Calculated properties

Formula & Symmetry & Case & measured & Theory & Remark & Result \\
\hline
Sn5S8Se2 & P3m1 & - & - & MACE-MPA-0+D3(BJ) (machine-learned potential) & - & lowest optical phonon at the zone centre (negative if imaginary) 15.57 cm⁻¹ \\
GaBiO$_{3}$ & R3c, rhombohedral & biaxially strained by -1.5% in the (0001) plane & - & PET-OMAD-S (machine-learned potential) & - & volume 11.8 Å³/atom \\
NiPdPtFe & Pmmm, orthorhombic & biaxially strained by +2% in the (001) plane & - & DFT-PBE & - & lattice constant a 3.746 Å; lattice constant b 3.920 Å; lattice constant c 3.780 Å; density 12.45 g/cm³; mean distance to the nearest neighbour 2.661 Å; shortest distance from Pd to its first shell of neighbours 2.661 Å \\
Dy$_2$FeIr$_2$Cu$_4$ & R-3m & - & - & DFT-PBE & - & formation energy -0.29 eV/atom \\
In4Se3S & P-6m2 & - & - & PBE+D3(BJ) & - & density 5.317 g/cm³; mean distance to the nearest neighbour 2.623 Å; lattice constant a 3.983 Å; lattice constant c 33.11 Å \\
Co2Pd & P4/mmm & - & - & DFT-PBEsol & - & density of states within about 0.2 eV of the Fermi level 1.711 states/eV per atom; mean Fermi velocity 2.339 10⁵ m/s; spin polarisation near the Fermi level -83.91 %; largest spin moment on one atom 1.963 μB \\
argutite (GeO$_{2}$) & - & biaxially strained by +2% in the (100) plane & unstrained GeO2 (P42/mnm): volume 9.21 Å³/atom (diffraction) & MACE-MPA-0 (machine-learned potential) & - & volume 9.9 Å³/atom \\
ordered Cd$_{0.75}$Zn$_{0.25}$S & P3m1, trigonal & biaxially strained by +2.4% in the (0001) plane & - & Stillinger-Weber (force field) & - & volume 24.2 Å³/atom \\
Heusler Pd$_{2}$MnSb & - & - & ordered moment 4.4 μB (for Mn, magnetic and neutron diffraction study) & r²SCAN+rVV10 & - & density of states within about 0.2 eV of the Fermi level 0.334 states/eV per atom; mean Fermi velocity 6.610 10⁵ m/s; spin polarisation near the Fermi level -6.60 %; largest spin moment on one atom 4.182 μB \\
ordered W$_{0.125}$Mo$_{0.875}$N & P3m1, trigonal & - & - & MACE-MPA-0 (machine-learned potential) & - & volume 9.9 Å³/atom \\
GaIn$_{2}$Se$_{4}$ & - & 2D sheet, +1.5% equibiaxial in-plane strain & - & DFT-PBEsol & - & mean distance to the nearest neighbour 2.576 Å; height between the outermost atoms 10.03 Å; shortest distance from Ga to its first shell of neighbours 2.437 Å; longest distance from Ga to its first shell of neighbours 2.537 Å \\
Ni$_{2}$PtCo$_{2}$ & R3m, rhombohedral & biaxially strained by +3.6% in the (11-20) plane & - & EAM (force field) & - & volume 12.3 Å³/atom \\
InB$_{5}$N$_{6}$ & Cm, monoclinic & - & - & rev-vdW-DF2 & - & electron effective mass 0.63 m_e \\
Si$_{3}$C$_{5}$ & - & 2D sheet, -0.8% equibiaxial in-plane strain & - & HSE06@PBE & doubtful & ionization potential 5.38 eV \\
NiCoF$_{4}$ & Cmmm, orthorhombic & biaxially strained by +2.4% in the (001) plane & - & DFT-PBE & - & volume 12.1 Å³/atom \\
FeNiCl4 & C2/m & - & - & rev-vdW-DF2 & - & volume 20.0 Å³/atom \\